DFT results

the tetragonal YMnSi (100) surface [P4/nmm] (3.9-Å-thick slab) was studied in DFT (PBEsol), where its magnetic moment equals 0.59 μB/atom. the cubic CsCl (110) surface [Pm3̄m] (16.8-Å-thick slab) was studied in PBE+D4, where its surface energy equals 0.23 J/m2. Within SevenNet-0 (machine-learned potential), cubic InTe [Fm3̄m] is found to have a formation energy of -0.31 eV/atom. Measurements on InTe (I4/mcm) find a formation enthalpy of -71.2 kJ/mol, or -0.369 eV/atom (298.15 K, direct synthesis in a calorimetric bomb). Within DFT (r2SCAN), trigonal GeSi₃ [P3m1] is found to have a computed widest gap near the Fermi level of 0.372 eV and a computed gap between filled and empty levels of 0.372 eV.